{"formula": "NaCaB5O6(OH)6·5H2O", "sg": "P-1", "xc": "BLYP", "enthalpy of formation [eV/atom]": -1.6}
{"formula": "InTe", "sg": "#225", "xc": "vdW-DF3-opt2", "enthalpy of formation [eV/atom]": -0.3, "experimental value": "InTe (I4/mcm): formation enthalpy = -71.2 kJ/mol (298.15 K, direct synthesis in a calorimetric bomb)"}
{"formula": "Na2Ti2Sb2O", "sg": "#139", "xc": "HSE06, corrected for spin-orbit coupling", "enthalpy of formation [eV/atom]": -1.2}
{"formula": "α-Ti3SiC2", "xc": "OFR2", "C33 [GPa]": 366, "C44 [GPa]": 153, "C66 [GPa]": 143}
{"formula": "Fe7C3", "sg": "#62", "xc": "r²SCAN+D4", "enthalpy of formation [eV/atom]": 0.2}
{"formula": "chalcopyrite ZnSiP2", "sg": "#122", "xc": "MS2", "aggregate shear modulus [GPa]": 59.9, "E_iso [GPa]": 149, "Poisson coefficient ν in the isotropic approximation": 0.245, "C11 [GPa]": 152, "C12 [GPa]": 66.8, "C13 [GPa]": 72.0}
{"formula": "CaC2-type LaC2", "xc": "LAK", "cell volume per atom [Å3/atom]": 18, "experimental value": "volume = 16.95 Å³/atom (diffraction)"}
{"formula": "Ru", "xc": "r²SCAN+D4", "longitudinal sound speed [km/s]": 7.10, "transverse sound speed c_T [km/s]": 4.12, "Debye temperature θ_D [K]": 573, "experimental value": "longitudinal speed of sound = 6530 m/s, or 6.53 km/s (hcp, 293 K), transverse speed of sound = 3740 m/s (hcp), Debye temperature = 600 K (0 K)"}
{"formula": "CaZn2P2", "sg": "P-3m1", "case": "on the r2SCAN structure", "xc": "DD-RSH-CAM with spin-orbit coupling", "calculated direct band gap [eV]": 2.13}
{"formula": "B19 TiPd", "sg": "Pmma", "xc": "PET-OMATPES (a learned potential that was trained on r²SCAN), at its own relaxed structure and not DFT's", "enthalpy of formation [eV/atom]": -0.6}
{"formula": "BaFe12O19", "sg": "P63/mmc", "xc": "r2SCAN", "remark": "the highest polar mode's", "ω_TO(Γ) [cm⁻¹]": 660}
{"formula": "dwornikite (NiSO4·H2O)", "xc": "rev-vdW-DF2", "C33 [GPa]": 99.1, "C44 [GPa]": 37.6, "C66 [GPa]": 23.9}